Calculations on LiNbO3-type ScFeO₃ with r2SCAN+U yield a volume of 10.9 Å³/atom.
With r2SCAN, we obtain for rhombohedral KTaP₂O₈ [R3̄] a theoretical least direct gap of 4.33 eV.
In experiments on MgGa2Se4 (I-4), the band gap is 2.96 eV (defect chalcopyrite-like, tetragonal, powder, 300 K, UV-Vis-NIR diffuse reflectance). Calculations on defect chalcopyrite magnesium gallium selenide with HSE06 yield a theoretical least direct gap of 2.78 eV.
Calculations on KCrVO6 [P-1] with HSE06 yield a theoretical least direct gap of 3.32 eV.